TiSn2SSe5 [P3m1] was studied in PET-OMat-S (machine-learned potential) (remark: doubtful: it includes the strain energy of another functional's geometry), where its enthalpy of formation equals -0.58 eV per atom. Within PET-OMat-S (machine-learned potential), tetragonal Co$_4$Ni$_3$Ga [I4/mmm] ((001) in-plane biaxial strain of -1%) is found to have a strain energy per atom of 1.921 meV/atom and an average in-plane normal stress (+ tensile, − compressive) of -2.838 GPa. tetragonal ordered MgSn$_{0.5}$Si$_{0.5}$As$_2$ [I-4] was studied in GLLB-SC, where its electron effective mass m* equals 0.15 m_e. rhombohedral MoCo [R-3m] was studied in PBEsol+DMFT (remark: not the ground state), where its maximum PM-phase persistent d-shell moment equals 0.438 Bohr magnetons, its largest equal-time local magnetic moment of any d shell equals 1.771 Bohr magnetons and its quasiparticle mass renormalization equals 1.598. orthorhombic CaPbCu$_4$O$_6$ [Pmm2] was studied in PBEsol, where its volume equals 12.9 A^3/atom. L12 PdCu$_3$ was studied in WC, where its electronic density of states near the Fermi level (within about 0.2 eV) equals 0.389 states/eV per atom and its Fermi velocity averaged over the Fermi surface equals 6.829 10⁵ m/s. Within HSE06, wurtzite MgS [P6$_3$mc] is found to have an enthalpy of formation of -1.58 eV per atom. When MgS (Fm-3m) is measured, the formation enthalpy is -346 kJ/mol (298.15 K). Within HSE06, hexagonal ordered Cd$_{0.5}$Zn$_{0.5}$S$_{0.5}$Se$_{0.5}$ [P6$_3$mc] (using the MgZnSSe cell parameters) is found to have a calculated VBM–CBM gap of 2.49 eV. Experiment gives Cd0.5Zn0.5S0.5Se0.5 (wurtzite, P63mc) a band gap of 2.45 eV (film, 300 K, optical transmission).